Computed values

C₁₈H₁₄O₂Se₂ in P1̄, no. 2, +3% biaxial strain in the (001) plane, other dimensions held by AK13 (remark: doubtful) => mean electron effective mass 2.19 m_e
monoclinic CBr4 in C2/c by rev-vdW-DF2 (remark: without LO-TO splitting) => highest zone-center phonon frequency 613 cm-1
Y₆AsBi₃Sb₂ in C2, no. 5, +3% uniaxial strain along [100] by vdW-DF-C09 => density of states within about 0.4 eV of the Fermi level 0.177 states/eV per atom
cesium manganese bromide (CsMnBr₃) in P6₃/mmc, no. 194 by r2SCAN (remark: not the ground state) => net magnetic moment 1.00 μB/atom
CuPd₄In in Cmmm, no. 65 by PET-OMat-S (machine-learned potential) => lowest optical phonon at the zone centre (negative if imaginary) 105.2 cm⁻¹
ZrCoZn₅ in P4/mmm, no. 123, -1.6% biaxial strain in the (001) plane by MACE-MPA-0 (machine-learned potential) => volume 16.1 Å³/atom
VMo₂ in P2₁/m, no. 11 by r2SCAN => reflectance at 589 nm 60.36 %, refractive index at 193 nm 0.845
BaSrTi2O6 in P4/mmm, +1.6% biaxial strain in the (001) plane by LDA => computed band gap 1.62 eV; vs experiment: Ba0.5Sr0.5TiO3 (alloy, Pm-3m): optical gap 3.05 eV (film, spin-coated at 5500 rpm on Si, annealed at 850 C, Tauc plot from reflectance)
V₂Cu in Fmmm, no. 69 by SG4 => volume 12.4 Å³/atom
BaCu₃O₄ in Cmmm, no. 65, +2.25% uniaxial strain along [001], other dimensions held by LDA => density of states within about 0.2 eV of the Fermi level 0.382 states/eV per atom
antimony telluride (Sb₂Te₃) in R3̄c, no. 167, +1% uniaxial strain along [1-100] by LDA => computed band gap 0.00 eV; vs experiment: unstrained Sb2Te3 (layered quintuple-layer structure, R-3m): band gap 0.2 eV (scanning tunneling spectroscopy)
iridium(III) iodide (IrI₃) in P3̄1m, no. 162 by rVV10 => volume 34.3 Å³/atom
La2Pd4GaAl3 in P-4m2, -3.6% uniaxial strain along [001] by PBEsol => uniaxial stress, positive in tension -2.064 GPa
La₄NiO₈ in Cmmm, no. 65, +3% shear strain between [010] and [001] by r2SCAN (remark: doubtful: the cells may differ in a second way, such as a distortion that only some of them made, so their differences needn't come from the stated change) => computed band gap 1.19 eV
SiH₈ in I4̄m2, no. 119, at 1 GPa by HSE06+D3 => computed band gap 8.32 eV
MgTi2C in R-3m by revTPSS (remark: doubtful: it includes the strain energy of another functional's geometry) => formation energy -0.53 eV/atom
Heusler MnNi₂Sb in Fm3̄m, no. 225 by WC => density of states within about 0.2 eV of the Fermi level 0.551 states/eV per atom, mean Fermi velocity 4.399 10⁵ m/s, spin polarisation near the Fermi level -11.96 %, largest spin moment on one atom 3.502 μB
LiLa2FeO6 in R-3, -1% biaxial strain in the (11-20) plane by PBEsol (remark: not the ground state) => largest spin moment on one atom 2.219 μB, energy relative to the unstrained cell 1.642 meV/atom, mean in-plane stress, positive in tension -2.502 GPa
willemite-II silicon nitride by PBEsol => static dielectric constant 9.5; vs experiment: Si3N4 (amorphous): static permittivity 7.5 (298 K)
Ti₂MnRh₂NiGa₂ in P4̄m2, no. 115 by r2SCAN => volume 13.2 Å³/atom
AgCu₂SbTe₄ in I4̄2m, no. 121 by SevenNet-l3i5 (machine-learned potential) (remark: without LO-TO splitting) => highest zone-center phonon frequency 165 cm-1
CdPb4Te5 in I4/mmm by HSE06 => mean electron effective mass 0.17 m_e
Ge₂Ga₂S₅ in P3̄m1, no. 164, -3.6% biaxial strain in the (0001) plane, other dimensions held by r²SCAN+rVV10 => mean distance to the nearest neighbour 2.462 Å, shortest distance from S to its first shell of neighbours 2.317 Å, longest distance from S to its first shell of neighbours 2.637 Å
Sn₆H₁₂N₃OP in R3m, no. 160 by r²SCAN+rVV10 => mean electron effective mass 0.84 m_e
MgMnCoPt in P4̄2m, no. 111, -1% biaxial strain in the (100) plane by r2SCAN => volume 14.1 Å³/atom
Cu₂BiAlSe₄ in I4̄2m, no. 121 by HSE06 => onset of strong absorption (10 per μm) 2.090 eV, reflectance at 589 nm 32.07 %, refractive index at 589 nm 3.535, extinction coefficient at 589 nm 0.501, refractive index at 193 nm 2.086, extinction coefficient at 193 nm 1.916
Co₂AgAl₄ in R3̄m, no. 166, spins alternating (11-20) planes by WC (remark: doubtful: it includes the strain energy of another functional's geometry) => energy relative to the ferromagnetic start 14.23 meV per Co atom
CrMnPt6 in P4/mmm, +1% biaxial strain in the (110) plane by PBEsol+DMFT => largest lasting moment of a d shell in the paramagnet 4.001 μB, largest instantaneous moment of a d shell 4.101 μB
BaIrSn in P4/nmm, no. 129 by r2SCAN => density of states within about 0.2 eV of the Fermi level 0.612 states/eV per atom
MnAlSi in Pnma by HSEsol => computed smallest direct gap 2.254 eV
WCd₁₂ in Im3̄, no. 204 by r2SCAN => volume 21.6 Å³/atom
MnAlB in Cmmm, on the lattice of MnGaB by r²SCAN+rVV10 => computed band gap 0.00 eV